Computed values

Task: estimate the SOGGA result for rhombohedral Bi3 Se4 [No. 166].
Answer: theoretical band-gap energy 0.00 eV

Q: What does mBJ give for tetragonal O2 Sr2 Te2 Zr1 [No. 139]?
A: The theoretical band-gap energy is 1.37 eV.

Q: What does DD-RSH-CAM give for orthorhombic Mo1 Nb2 O8 [No. 35] (at 2.5 gigapascals)?
A: The theoretical band-gap energy is 3.21 eV.

Task: estimate the LDA result for InGa2 [I4/mmm].
Answer: theoretical band-gap energy 0.00 eV

Q: What does HSE06 give for LaMn2SiN [Cmcm] (+0.75% uniaxial strain along [100]) (remark: doubtful: the k-points may have missed a band edge, or a crossing of bands)?
A: The theoretical band-gap energy is 0.20 eV.

Task: estimate the rVV10 result for rhombohedral As2 Au1 Cs5 [No. 166].
Answer: theoretical band-gap energy 0.73 eV

Task: estimate the HSE12s result for A7 P (-3% (0001) biaxial strain, out-of-plane dimension fixed).
Answer: theoretical band-gap energy 0.00 eV
As measured, unstrained P (black phosphorus (orthorhombic), Cmce) has a band gap of 0.33 eV (4.4 K, scanning tunneling spectroscopy).

Task: estimate the LDA result for rhombohedral Ca1 S3 Sb1 [No. 148].
Answer: theoretical band-gap energy 1.49 eV

Q: What does PBEsol0 give for scheelite-type RbReO4 (+3% (100) biaxial strain, out-of-plane dimension fixed)?
A: The theoretical band-gap energy is 6.47 eV.

Task: estimate the DD-r2SCANH+SOC result for C6H4ClN3 [Fdd2].
Answer: theoretical band-gap energy 5.30 eV

Q: What does PBEsol give for tetragonal F4 La2 Sr1 Te2 [No. 139]?
A: The theoretical band-gap energy is 0.59 eV.

Q: What does HSE06 give for monoclinic Ag1 Al1 Cd2 Se4 [No. 8] (-3% [100] uniaxial strain)?
A: The theoretical band-gap energy is 1.28 eV.

Q: What does LDA give for monoclinic C14H10Br2 [No. 14] (at 1 gigapascals)?
A: The theoretical band-gap energy is 3.29 eV.

Q: What does HSE06 give for monoclinic Be1 Se2 Zn1 [No. 8]?
A: The theoretical band-gap energy is 3.36 eV.

Q: What does PBEsol give for monoclinic Ba3 Mo1 O6 [No. 12] (strained +6.75% in shear between [100] and [010])?
A: The theoretical band-gap energy is 2.01 eV.

Task: estimate the HSE06+D3(BJ) result for NbMo3Se5Te3 [P3m1].
Answer: theoretical band-gap energy 0.00 eV

Task: estimate the PBEsol+DMFT result for cubic Al1 Co1 Mn2 [No. 216] (-1.5% biaxial strain parallel to (110)).
Answer: theoretical band-gap energy 0.00 eV

Task: estimate the HSE06 result for NaLiSc2S4 [P3m1] (at 16 GPa).
Answer: theoretical band-gap energy 1.97 eV

Q: What does HSE06 give for trigonal Bi4 Se7 Si1 [No. 164] (-4.5% (0001) biaxial strain, out-of-plane dimension fixed)?
A: The theoretical band-gap energy is 0.49 eV.

Q: What does mBJ give for orthorhombic S1 Se2 Te1 Zn4 [No. 25] (at 2 gigapascals)?
A: The theoretical band-gap energy is 2.36 eV.

Q: What does HSE06 give for ZrNb2SiC4 [R3m]?
A: The theoretical band-gap energy is 0.00 eV.

Task: estimate the TASK result for orthorhombic Ba1 Pd1 S2 [No. 63].
Answer: theoretical band-gap energy 0.67 eV

Q: What does HSEsol give for 2H-TaS2 [No. 194]?
A: The theoretical band-gap energy is 0.00 eV.

Q: What does HSE06 give for monoclinic Al1 In5 P4 Sb2 [No. 8] (+1% [010] uniaxial strain)?
A: The theoretical band-gap energy is 0.49 eV.

Q: What does LAK give for tetragonal Au5 Ta1 [No. 123] (-0.75% [100] uniaxial strain)?
A: The theoretical band-gap energy is 0.00 eV.

Task: estimate the mBEEF result for tetragonal Ga1 Ni6 Ta1 [No. 123].
Answer: theoretical band-gap energy 0.00 eV

Task: estimate the HSE06 result for rhombohedral Al1 Cu1 S2 [No. 160].
Answer: theoretical band-gap energy 2.35 eV
Experiment gives Al1 Cu1 S2 (chalcopyrite, I-42d) a band gap of 3.5 eV (298 K).

Q: What does HSE06 give for CaF2 [Pnma]?
A: The theoretical band-gap energy is 9.86 eV.
In the lab, CaF2 (Fm-3m) shows a band gap of 12.5 eV.

Q: What does r2SCAN+SOC give for tetragonal Al1 Sn1 V4 [No. 97]?
A: The theoretical band-gap energy is 0.00 eV.

Q: What does HSE06 give for tetragonal Al2 Cu1 P1 S2 [No. 119]?
A: The theoretical band-gap energy is 2.32 eV.

Q: What does r2SCAN+D3(BJ) give for TiPtTe4 [P2/m] (at 1.5 GPa)?
A: The theoretical band-gap energy is 0.00 eV.

Task: estimate the HSE06+D3 result for GeBr3 [R-3].
Answer: theoretical band-gap energy 3.89 eV